Q: What does PBEsol give for Au₄CeGaZn (I4̄m2, #119)?
A: The a-axis lattice constant is 6.944 Å, the c-axis length is 5.321 Å, the mass per unit volume is 13.76 g/cm3 and the mean NN distance is 2.761 Å.

Task: estimate the HSE06 result for CsAgC2 (P42/mmc).
Answer: a-axis lattice constant 5.295 Å, mass per unit volume 3.504 g/cm3 and mean NN distance 2.006 Å
Experimentally, it has a = 5.247 Å.

Q: What does r2SCAN+D3(BJ) give for BiCl₄Cu₂S₂Sb (Amm2, #38)?
A: The a-axis lattice constant is 8.431 Å, the unit cell dimension b is 3.921 Å, the c-axis length is 12.88 Å, the mass per unit volume is 5.179 g/cm3 and the mean NN distance is 2.457 Å.

Q: What does r2SCAN give for Cd5HgS5Te (P3m1)?
A: The a-axis lattice constant is 4.248 Å, the c-axis length is 20.80 Å, the mass per unit volume is 5.369 g/cm3, the mean NN distance is 2.575 Å, the d_min(S–first shell) is 2.533 Å and the longest center-to-vertex distance in the S coordination polyhedron is 2.586 Å.

Task: estimate the PBEsol result for Co₃IrMoNi₃ (P4̄m2, #115).
Answer: a-axis lattice constant 3.561 Å, c-axis length 7.137 Å, mass per unit volume 11.76 g/cm3 and mean NN distance 2.507 Å

Task: estimate the r2SCAN result for ordered LaP₀.₈As₀.₂ (Immm, #71).
Answer: a-axis lattice constant 4.308 Å, unit cell dimension b 6.094 Å, c-axis length 21.54 Å, mass per unit volume 5.248 g/cm3 and mean NN distance 3.033 Å

Task: estimate the r2SCAN result for Y4Au4SiGe3 (Cm) (+2.4% biaxial strain in the (010) plane).
Answer: a-axis lattice constant 17.22 Å, unit cell dimension b 4.298 Å, c-axis length 7.780 Å, mass per unit volume 8.980 g/cm3, mean NN distance 2.715 Å and d_min(Si–first shell) 2.511 Å

Q: What does HSE06 give for tetragonal perovskite strontium stannate?
A: The a-axis lattice constant is 5.674 Å, the c-axis length is 8.215 Å, the mass per unit volume is 6.387 g/cm3, the mean NN distance is 2.159 Å, the d_min(Sr–first shell) is 2.598 Å and the longest center-to-vertex distance in the Sr coordination polyhedron is 2.837 Å.
Experiment gives SrSnO3 (perovskite, Pnma) a density of 6.434 g/cm³ (from unit-cell volume).

Q: What does PBEsol give for FeNi₄Pt₄ (I4/mmm, #139)?
A: The a-axis lattice constant is 7.825 Å, the c-axis length is 3.725 Å, the mass per unit volume is 15.59 g/cm3, the mean NN distance is 2.514 Å, the d_min(Ni–first shell) is 2.521 Å and the longest center-to-vertex distance in the Ni coordination polyhedron is 2.709 Å.

Task: estimate the PBEsol result for CsI₆MnSc (P312, #149).
Answer: a-axis lattice constant 7.318 Å, c-axis length 8.739 Å, mass per unit volume 4.074 g/cm3, mean NN distance 2.959 Å, d_min(Mn–first shell) 2.851 Å and longest center-to-vertex distance in the Mn coordination polyhedron 2.851 Å

Task: estimate the PBEsol result for Bi-IV (Cmce) (+1.5% uniaxial strain along [001]).
Answer: a-axis lattice constant 11.27 Å, unit cell dimension b 6.629 Å, c-axis length 6.633 Å, mass per unit volume 11.21 g/cm3, mean NN distance 3.300 Å and d_min(Bi–first shell) 3.251 Å
As measured, Bi (Cmce) has a = 4.53, c = 4.87 Å (film, 1 layer, 295 K, STM, on the paper's own axes). As measured, unstrained Bi (R-3m) has a density of 9750 kg/m³ (at STP).

Task: estimate the r2SCAN result for Al₁₀As₂GaInN₁₀ (P1, #1).
Answer: a-axis lattice constant 6.180 Å, unit cell dimension b 6.588 Å, c-axis length 8.604 Å, mass per unit volume 4.126 g/cm3, mean NN distance 1.937 Å and d_min(In–first shell) 2.184 Å

Task: estimate the HSE06 result for B₃CsS₅ (P1, #1) (uniaxially strained by -3% along [100]).
Answer: a-axis lattice constant 5.324 Å, unit cell dimension b 6.069 Å, c-axis length 7.259 Å, mass per unit volume 2.519 g/cm3, mean NN distance 2.003 Å and d_min(Cs–first shell) 3.558 Å

Q: What does HSE06+D3 give for C₂₀H₁₈ (C2, #5) (biaxial ε_∥ = +3.6%, (001) plane)?
A: The a-axis lattice constant is 12.39 Å, the unit cell dimension b is 4.732 Å, the c-axis length is 12.88 Å, the mass per unit volume is 1.228 g/cm3, the mean NN distance is 1.116 Å and the d_min(C–first shell) is 1.083 Å.
When C20H18 (C2) is measured, a = 12.057, b = 4.742, c = 13.08 Å (single crystal, 130 K, single-crystal X-ray diffraction, on the paper's own axes).

Q: What does r2SCAN give for Cd₃HgS₃Te (P3m1, #156) (at p = 4 GPa)?
A: The a-axis lattice constant is 4.196 Å, the c-axis length is 13.73 Å, the mass per unit volume is 6.043 g/cm3, the mean NN distance is 2.538 Å and the average distance from the Hg site to its 4 nearest neighbors is 2.538 Å.

Task: estimate the PBEsol result for NiO₆Sr₂U (Fm3̄m, #225).
Answer: a-axis lattice constant 8.106 Å, mass per unit volume 7.082 g/cm3 and mean NN distance 2.173 Å